Within LDA, Fe4Pd (space group Fmmm) (in the Fe4Ni lattice) is found to have a total magnetic moment per atom of 1.77 Bohr magnetons per atom.
Measurements on unstrained Co0.75Mn0.25 (alloy, Fm-3m) find a saturation moment per atom of 0.5 μB (magnetisation). MnCo3 (space group P4/mmm) (+2% biaxial strain in the (001) plane) was studied in r²SCAN+rVV10, where its total magnetic moment per atom equals 2.25 Bohr magnetons per atom.
O8Ti3V (space group Cmmm) (initial space group Cmmm, variant 1) was studied in r2SCAN, where its total magnetic moment per atom equals 0.08 Bohr magnetons per atom.
Within LDA+U, BaMn2O3 (space group Cmmm) is found to have a total magnetic moment per atom of 1.45 Bohr magnetons per atom.
Ag2CoCu (space group Pmm2) (P = 12 GPa) was studied in PBEsol, where its total magnetic moment per atom equals 0.38 Bohr magnetons per atom.
AlN2Ti (space group P3m1) was studied in r²SCAN+rVV10, where its total magnetic moment per atom equals 0.05 Bohr magnetons per atom.
Within r2SCAN, FeNi2Pt (space group Pmmm) (under biaxial strain of +0.8% in the (001) plane) is found to have a total magnetic moment per atom of 1.23 Bohr magnetons per atom.
Within PBEsol, VSi3 (space group Pm-3n) (on the lattice of VGe3) is found to have a total magnetic moment per atom of 0.34 Bohr magnetons per atom.
CuFeNiPd (space group Pmm2) was studied in PBEsol, where its total magnetic moment per atom equals 1.03 Bohr magnetons per atom.
Experiment gives unstrained FePd3 (Cu3Au type, Pm-3m) a saturation moment per atom of 1.09 μB (0 K, ordered state). FePd3 (space group Pm-3m) (in the Ni3Fe lattice) was studied in AM05, where its total magnetic moment per atom equals 0.93 Bohr magnetons per atom.
In the lab, CrTe2 (P-3m1) shows a saturation moment per atom of 0.5667 μB. Within PBEsol, CrTe2 (space group Pa-3) (spins alternating (111) planes) is found to have a total magnetic moment per atom of 0.00 Bohr magnetons per atom.
When Ni (bcc, Im-3m) is measured, the saturation moment per atom is 0.52 μB (film under 3.5 nm thick on GaAs(001)). Within r2SCAN, Ni (space group Im-3m) is found to have a total magnetic moment per atom of 0.61 Bohr magnetons per atom.
Within r2SCAN, Hg2Mn3O8V (space group P-1) is found to have a total magnetic moment per atom of 1.00 Bohr magnetons per atom.
Within r2SCAN, an ultrathin sheet of titanium tribromide (uniaxial strain of +1.5% parallel to the shortest primitive vector, no Poisson relaxation) is found to have a total magnetic moment per atom of 0.25 Bohr magnetons per atom.
Experimentally, unstrained Ni0.75Pt0.25 (alloy) has a saturation moment per atom of 0.44 μB. Within WC, Ni3Pt (space group Pmmm) (uniaxial strain ∥ [010]: +2.4%, transverse dimensions constant) is found to have a total magnetic moment per atom of 0.59 Bohr magnetons per atom.
An ultrathin sheet of Br6GdLu was studied in PBE, where its total magnetic moment per atom equals 0.88 Bohr magnetons per atom.
Co4Ge4La2Mg (space group Cmcm) was studied in PBE, where its total magnetic moment per atom equals 0.00 Bohr magnetons per atom.
hexagonal BaSe3V (FM state) was studied in RPBE, where its total magnetic moment per atom equals 0.18 Bohr magnetons per atom.
B2CoO6Sr2 (space group P21/c) was studied in PBE+U, where its total magnetic moment per atom equals 0.00 Bohr magnetons per atom.
Mn3O6Ti (space group R3) was studied in vdW-DF-cx, where its total magnetic moment per atom equals 0.30 Bohr magnetons per atom.
Cr8Mn3O16Zn (space group C222) was studied in PBE+U, where its total magnetic moment per atom equals 0.18 Bohr magnetons per atom.
Within rev-vdW-DF2, BeClMnSb (space group Cm) is found to have a total magnetic moment per atom of 0.00 Bohr magnetons per atom.
Within PBE, an ultrathin sheet of vanadium ditelluride (in the CrTe2 lattice) is found to have a total magnetic moment per atom of 0.00 Bohr magnetons per atom.
Measurements on CoCr2O4 (Fd-3m) find a saturation moment per atom of 0.0257 μB (spinel, 4 K). Within r2SCAN, spinel CoCr2O4 (space group Fd-3m) is found to have a total magnetic moment per atom of 0.43 Bohr magnetons per atom.
Within PBE, Ba2LaO6Ru (space group C2/m) (P = 5 GPa) is found to have a total magnetic moment per atom of 0.30 Bohr magnetons per atom.
Fe6GaSn (space group P-6m2) (FM state) was studied in PBE, where its total magnetic moment per atom equals 1.60 Bohr magnetons per atom.
Within r2SCAN, BiCo2LiO4 (space group P4/nmm) is found to have a total magnetic moment per atom of 0.00 Bohr magnetons per atom.
GeMnNi2 (space group Fm-3m) (in the Ni2MnSn lattice) was studied in PBEsol, where its total magnetic moment per atom equals 1.06 Bohr magnetons per atom.
Within LDA, CoRu (space group P3m1) (remark: doubtful) is found to have a total magnetic moment per atom of 0.33 Bohr magnetons per atom.
Within HSE06, NbNiO4 (space group Immm) (in the FeNbO4 lattice) is found to have a total magnetic moment per atom of 0.00 Bohr magnetons per atom.
Ni9PdPt2 (space group P4/mmm) was studied in LDA, where its total magnetic moment per atom equals 0.59 Bohr magnetons per atom.
CoHfSi2W (space group I-4m2) (+3% biaxial strain in (001), no Poisson relaxation) was studied in PBEsol, where its total magnetic moment per atom equals 0.17 Bohr magnetons per atom.